We ran PET-MAD-S 1.6 (machine-learned potential) on Hf2TiMoSi4 (Pmmm) and found that its energy of formation is -0.32 eV per atom. When ScInAlN3 (Imm2) is calculated with MACE-MPA-0 (machine-learned potential), the energy of formation is -0.88 eV per atom. When HfTi3N4 (Pm-3m) is calculated with WC, the energy of formation is -2.17 eV per atom. When GaAl3O6 (R32) is calculated with PBEsol, the energy of formation is -2.84 eV per atom. When cubic boron phosphide is calculated with BLYP (remark: doubtful: it includes the strain energy of another functional's geometry), the energy of formation is -0.42 eV per atom. In the lab, BP (F-43m) shows a formation enthalpy of -115 kJ/mol, or -0.598 eV per atom (give or take 0.024, from β-rhombohedral boron and white phosphorus, at 298 K, by fluorine combustion calorimetry). When VMoSeTe3 (P-3m1) is calculated with RPBE (remark: doubtful: it includes the strain energy of another functional's geometry), the energy of formation is -0.29 eV per atom. When WGa2 (P6_3/mmc) is calculated with MACE-MPA-0 (machine-learned potential), the energy of formation is 0.52 eV per atom. We ran LDA on Mg2PbGeO4 (Cm) (remark: doubtful: the cell isn't fully relaxed) and found that its energy of formation is -1.91 eV per atom. When W2SSe3 (P-6m2) is calculated with SCAN (remark: doubtful: it includes the strain energy of another functional's geometry), the energy of formation is -0.59 eV per atom. We ran r²SCAN+D3(BJ)-ATM on tantalum carbide (F-43m) and found that its energy of formation is -0.24 eV per atom. When TaC (Fm-3m) is measured, the formation enthalpy is -143.6 kJ/mol (298 K). We ran PET-OMat-S (machine-learned potential) on MgYAuSn (F-43m) and found that its energy of formation is -0.63 eV per atom. When GaScO3 (R3) is calculated with MACE-MPA-0 (machine-learned potential), the energy of formation is -2.73 eV per atom. We ran MACE-MPA-0 (machine-learned potential) on MnTe (Cmcm) (remark: doubtful: it relaxed to a cell whose proportions differ from the given one's by over 8%) and found that its energy of formation is -0.14 eV per atom. In experiments on MnTe (NiAs type, P63/mmc), the formation enthalpy is -111.3 kJ/mol. When AlGa2P2As (Imm2) is calculated with revPBE, the energy of formation is -0.46 eV per atom. When Ag6GaSb (Pmm2) is calculated with PBEsol, the energy of formation is 0.00 eV per atom. When Sr2PdZnO4 (P4/mmm) is calculated with SevenNet-0 (machine-learned potential), the energy of formation is -1.66 eV per atom.